First-principles data

According to PBEsol, hexagonal close-packed Na has a volume of 36 Å³/atom. In the lab, it shows a volume of 37.81 Å³/atom (5 K, diffraction).
At the r2SCAN level, Ca3CdO4 (space group Cmmm) shows a calculated widest gap near the Fermi level of 3.227 eV and a calculated gap between filled and empty levels of 3.227 eV.
According to PET-OMAD-S (machine-learned potential), the (001) surface of GaAl$_{2}$ (space group Immm) (17.4 Å thick film) has a surface energy of 1.0 J/m2.
At the rev-vdW-DF2 level, the (10$\bar{1}$0) surface of δ′-NbN (space group P6$_{3}$/mmc) (10.2 Å thick film) (remark: doubtful: it includes the strain energy of another functional's geometry) shows a surface energy of 2.6 J/m2.
At the BLYP level, Ni$_{\mathrm{Pt}}$ in PtCuAl$_{2}$ (space group P4mm) (site fraction 1/8) shows a density of states within about 0.4 eV of the Fermi level of 0.323 states/eV per atom.
At the HSEsol level, the (110) surface of NbP (space group I4$_{1}$md) (4.7 Å thick film) (remark: doubtful) shows a work function of 4.6 eV.
At the PBE level, InAlN$_{2}$ (space group Cm) shows a lattice constant a of 12.29 Å, a lattice constant b of 3.334 Å and a lattice constant c of 7.984 Å.
At the PBEsol level, the (010) surface of In3Al2P3As2 (space group Cm) (8.2 Å film) shows an ionization potential of 5.3 eV.
According to HSE06@PBE, MgCd$_{2}$PAs (space group P3m1) (remark: doubtful: the step to a band edge, which was taken from another method's bands, may not hold here) has a calculated smallest direct gap of 0.873 eV.
According to PBE, Hf4ZrC5 (space group C2/m) has a density of states within about 0.2 eV of the Fermi level of 0.140 states/eV per atom.
At the PBEsol level, ThNi2B2C (space group I4/mmm) shows a density of states within about 0.4 eV of the Fermi level of 0.503 states/eV per atom.
At the PBEsol level, fluorite-type CoSi$_{2}$ shows a density of states within about 0.4 eV of the Fermi level of 0.343 states/eV per atom.
At the PBE level, a thin film exposing the (001) face of Ag (≈12 Å thick, Ag → Pt substitution at the outermost Ag sites) shows a work function of 5.8 eV.
According to MACE-MPA-0 (machine-learned potential), v$_{\mathrm{Hf}}$ (q = 0) in HfC (space group I4/mmm) (32-atom supercell at -0.8% equibiaxial strain parallel to (001), C-rich growth conditions) has a formation energy of 6.0 eV.
According to HSE06@PBE, v$_{\mathrm{Ge}}$ (q = 0) (site 2 of 2) in HfZrGe$_{2}$O$_{8}$ (space group I$\bar{4}$) (24-atom supercell) has a calculated widest gap near the Fermi level of 3.408 eV, a calculated gap between filled and empty levels of 1.940 eV, a net spin moment of the cell of 4 μB and a largest spin moment on one atom of 0.427 μB.
According to PBEsol, spinel MnFe2O4 (space group Fd-3m) (remark: not the ground state) has a magnetic moment of 1.6 μB/atom. In the lab, it shows a saturation moment per atom of 0.714 μB (extrapolated to 0 K).
According to r2SCAN, the (100) surface of TaW (space group Cmmm) (8.0 Å thick film) has a mean distance to the nearest neighbour of 2.677 Å, a distance between the film's outermost nuclei of 6.268 Å and a shortest distance between two atoms of 2.615 Å.
According to PBE, the (100) surface of LaCu$_{2}$Ge$_{2}$ (space group I4/mmm) (4.2 Å thick film) has a surface energy of 1.2 J/m2.
At the PBE level, ScHf$_{2}$Zr$_{2}$AlN$_{2}$ (space group P3m1) shows a calculated band gap of 0.0 eV.
At the PBEsol level, the (100) surface of rutile SnO$_{2}$ (space group P4$_{2}$/mnm) (11.9 Å thick film) shows a mean distance to the nearest neighbour of 2.043 Å, a distance between the film's outermost nuclei of 11.69 Å and a shortest distance between two atoms of 2.010 Å.
According to HSE06@PBE, the (001) surface of rock-salt RbH (space group Fm$\bar{3}$m) (11.9 Å thick film) has a calculated band gap of 3.5 eV. When bulk RbH (Fm-3m) is measured, the optical gap is 4.91 eV (at an unstated temperature, by optical transmission).
According to r2SCAN, YNaOS (space group P3m1) has a calculated band gap of 3.8 eV.
At the HSE06@PBE level, the (100) surface of monoclinic AlGaO$_{3}$ (5.9 Å thick film) shows an electron affinity of 3.5 eV.
According to PBE, Sn$_{3}$GeC$_{4}$ (space group Pm) has a density of 6.226 g/cm³, a mean distance to the nearest neighbour of 1.859 Å, a lattice constant a of 6.063 Å, a lattice constant b of 3.494 Å, a lattice constant c of 6.339 Å and a β of the conventional cell of 108.7 °.
According to PBE+D3(BJ), v$_{\mathrm{Mg}}$ (q = 0) in MgSn$_{2}$O$_{4}$ (space group Imma) (supercell size: 28 atoms, reference: pure elements) has a formation energy of 4.5 eV.
At the PBE level, Pb$_{\mathrm{Tl}}$ in Tl$_{2}$VCS (space group P$\bar{6}$m2) (7.14% Pb doping) shows a density of states within about 0.4 eV of the Fermi level of 0.521 states/eV per atom, a spin polarisation near the Fermi level of 58.16 %, a net spin moment of the cell of 7.219 μB and a largest spin moment on one atom of 0.999 μB.
At the optB88-vdW level, Ta$_{4}$SeS (space group P4mm) shows a density of states within about 0.4 eV of the Fermi level of 0.517 states/eV per atom.
According to r2SCAN, W$_{\mathrm{Ta}}$ in VTaC$_{2}$ (space group P4/mmm) (site fraction 1/8) has a lattice constant a of 3.062 Å, a lattice constant c of 4.316 Å, a mean distance from the doped site to its 6 nearest neighbours of 2.151 Å and a change in volume per atom of -0.578 %.
According to PET-OMat-S (machine-learned potential), the (10$\bar{1}$0) surface of MgGeN$_{2}$ (space group R$\bar{3}$m) (5.1 Å thick film) has a surface energy of 1.4 J/m2.
According to PBE, IrMoO5 (space group Amm2) has a volume of 13 Å³/atom.
At the GFN1-xTB (tight binding) level, AlAs (space group C2/m) shows a volume of 24 Å³/atom. Measurements on AlAs (F-43m) find a volume of 22.67 Å³/atom (diffraction).
At the LDA level, N$_{\mathrm{O}}$ (next to 2 Zr) in Ba$_{2}$HfZrO$_{6}$ (space group P4/mmm) (site fraction 1/18) shows a calculated widest gap near the Fermi level of 2.044 eV and a calculated gap between filled and empty levels of 0.031 eV.